Calculations on cubic LiYF4 (lithium yttrium tetrafluoride) (I-43d, #220) with DFT (r2SCAN) yield a volume of 12.8 Å^3/atom. Experiment gives LiYF4 (I41/a) a volume of 11.93 Å³/atom (diffraction). With r²SCAN+rVV10, we obtain for the (001) surface plane of monoclinic Rb2SrB3CN2 (C2, #5) a work function Φ of 2.53 eV. With DFT (r2SCAN), we obtain for hexagonal Zr3Ta2Si3C (P63/mcm, #193) a volume of 15.9 Å^3/atom. Calculations on Pd12Cu3Ge4 (I-43d) with DFT (r2SCAN) yield a ρ of 10.64 g/cm^3, a ΔE vs. competing phases of 99 meV/atom, an atomisation energy per atom of 4.31 eV per atom and a N(EF) of 0.36 per eV per atom.